| formula | symmetry | system | functional | remark | V/N [Å³ per atom] | measured |
|---|---|---|---|---|---|---|
| Nb | - | -0.75% [001] uniaxial strain | BLYP | - | 18.7 | unstrained Nb (Im-3m): volume 18.56 Å³/atom (diffraction) |
| cubic Sc3GaO | Pm-3m | - | LDA | - | 15.4 | - |
| tetragonal FeIn | P4/mmm | - | MACE-MPA-0 (machine-learned potential) | - | 16.5 | - |
| orthorhombic NbWMo4 | Cmmm | - | HSE | - | 15.8 | - |
| tetragonal HfZrGa | P4/nmm | - | r²SCAN | - | 20.4 | - |
| rhombohedral Ba2LaRuO6 | R-3 | -1% [0001] uniaxial strain | GGA-PBEsol | not the ground state | 15.3 | unstrained Ba2LaRuO6 (P-1): volume 15.59 Å³/atom (diffraction) |
| trigonal CdZn5S5Se | P3m1 | - | GGA-PBEsol | - | 20.6 | - |
| orthorhombic RbKCl2F2 | Cmcm | - | r2SCAN+rVV10 | - | 22.7 | - |
| trigonal AlBNP | P3m1 | -3% [1-100] uniaxial strain | PET-MAD-S 1.6 (machine-learned potential) | - | 11.2 | - |
| cubic Na2Pt | Fm-3m | - | r²SCAN | - | 25.2 | - |
| Sn2Se | P63/mmc | - | vdW-DF3-opt1 | - | 26.2 | - |
| PbNbO3 | Pm-3m | - | r²SCAN | - | 13.4 | - |
| tetragonal In3WTe2 | I4/mmm | - | r²SCAN | - | 29.1 | - |
| 3C-SiC | F-43m | +1.5% biaxial strain in the (111) plane | r²SCAN | - | 10.6 | unstrained SiC (F-43m): volume 10.35 Å³/atom (diffraction) |
| tetragonal CaAl2S4 | P-42m | - | MS2 | - | 24.9 | - |
| monoclinic K3MgCoBiO6 | C2 | - | PET-OMat-S (machine-learned potential) | - | 14.2 | - |
| LiCuGa2SeS3 | P1 | - | r²SCAN | - | 19.9 | - |
| BaCdAu2Zn | F222 | - | SevenNet-l3i5 (machine-learned potential) | - | 25.4 | - |
| rhombohedral Sr3Ta2O8 | R-3m | - | LDA | - | 14.7 | - |
| Ba2Te2SeS | P1 | +2.4% biaxial strain in the (001) plane | HSE | - | 37.8 | - |
| cubic TaRuAs | F-43m | - | SCAN | - | 17.0 | - |
| MnOsSi4 | P4/mmm | - | PET-OMat-S (machine-learned potential) | - | 14.0 | - |
| tetragonal HfCr2N | P4/nmm | - | GGA-PBEsol | - | 11.6 | - |
| SrSn5 | P6/mmm | - | HSE | - | 28.7 | - |